Calculated properties

crystal; symmetry; case; theory; remark; result; lab value
ordered Hf0.5Ti0.5Ir; No. 123; superlattice with 1/1 periodicity; HSE06 hybrid DFT; -; density of states within about 0.4 eV of the Fermi level 0.566 states/eV per atom; -
CuAgAlFeS4; No. 82; superlattice with 1/1 periodicity; MVS; not the ground state; largest spin moment on one atom 3.711 μB; -
Mg2Ga2S5; -; sheet; r2SCAN+D4; -; electron affinity 3.77 eV; -
Na2Cu2BrClI2; No. 156; superlattice with 1/1 periodicity; HSE06 hybrid DFT; -; theoretical band gap 2.79 eV; -
K2RuI6; No. 225; -; DFT (PBEsol); -; largest spin moment on one atom 1.167 μB; -
CsCl-type RhGa; -; -; r2SCAN meta-GGA; -; energy of formation -0.73 eV per atom; formation enthalpy -146 kJ/mol (give or take 0.024, by direct synthesis calorimetry)
Cd2HgSe2Te; No. 44; -; r2SCAN meta-GGA; -; volume 31.0 Å³ per atom; -
NbS2H; No. 160; -; SevenNet-0+D3(BJ) (machine-learned potential); -; bulk modulus 88 GPa; -
Ba2Ir3Pt; R-3m; -; DFT (PBEsol); -; energy of formation -0.25 eV per atom; -
Ta4WRu; No. 123; -; DFT (PBEsol); -; energy of formation -0.22 eV per atom; -
CaAsH; R3m; -; GLLB-SC; -; hole mass (harmonic mean over directions) 0.317 m_e; -
Ni8N; No. 225; -; DFT (PBEsol); -; net moment 0.26 μB per atom; -
SnAu; No. 191; superlattice with 1/1 periodicity; r2SCAN meta-GGA; -; density of states within about 0.4 eV of the Fermi level 0.494 states/eV per atom; -
TaMoC2; P-6m2; 3 + 3 superlattice; optB88-vdW; -; density of states within about 0.4 eV of the Fermi level 0.502 states/eV per atom; -
TaNbMn2Fe2; No. 44; superlattice with 1/1 periodicity; r2SCAN meta-GGA; -; mean distance from Ta to its 16 nearest neighbours 2.818 Å; -
alpha-VIr; -; -; WC; -; density of states within about 0.4 eV of the Fermi level 0.753 states/eV per atom; -
CrWB8; Pmn21; 2 + 2 superlattice; r2SCAN meta-GGA; -; volume 8.0 Å³ per atom; -
InSnCu2; P-3m1; 4 + 4 superlattice; HSE06 hybrid DFT; -; volume 18.9 Å³ per atom; -
FrZnAs; No. 187; -; HSE12s; -; volume 32.2 Å³ per atom; -
RbAgC2; No. 131; -; HSE06 hybrid DFT; -; mean electron mass 0.45 electron masses; -
NiAs-type barium oxide; -; -; WC; -; volume 20.0 Å³ per atom; -
W3Au; No. 223; -; HSE06 hybrid DFT; -; volume 15.9 Å³ per atom; -
Ti2AlInN; No. 10; superlattice with 1/1 periodicity; PET-OMat-S (machine-learned potential); -; energy of formation -0.86 eV per atom; -
La2Pt2CuAuZn4; No. 11; superlattice with 2/2 periodicity; PET-OMAD-S (machine-learned potential); doubtful: it relaxed to a cell whose proportions differ from the given one's by over 8%; volume 18.8 Å³ per atom; -
AgIn; No. 62; -; DFT (PBEsol); -; volume 20.2 Å³ per atom; -
PbZnSeTe; -; sheet, two layers, turned 180°, Se over Te; r2SCAN+D3(BJ); -; binding energy of the two layers 0.160 J/m²; -
ditantalum silicide; No. 140; -; r2SCAN+SOC; -; density of states within about 0.4 eV of the Fermi level 0.484 states/eV per atom; -
HgAsP; No. 57; superlattice with 2/2 periodicity; DFT (PBEsol); -; volume 22.1 Å³ per atom; -
IrSn2; No. 225; -; r2SCAN meta-GGA; -; density of states within about 0.4 eV of the Fermi level 0.407 states/eV per atom; -
BaSrMg4Cu2In2; P4mm; 1 + 1 superlattice; MACE-MPA-0 (machine-learned potential); -; energy of formation -0.17 eV per atom; -
Ti2W2S5Se3; No. 8; -; rev-vdW-DF2; -; energy of formation -0.96 eV per atom; -
Cr2Ru3Rh3Zn4; Pmmm; 2 + 2 superlattice; DFT (PBEsol); -; "density 10.38 g/cm³; mean distance to the nearest neighbour 2.532 Å; lattice constant a 2.937 Å; lattice constant b 9.075 Å; lattice constant c 11.73 Å; mean distance from Rh to its 8 nearest neighbours 2.578 Å"; -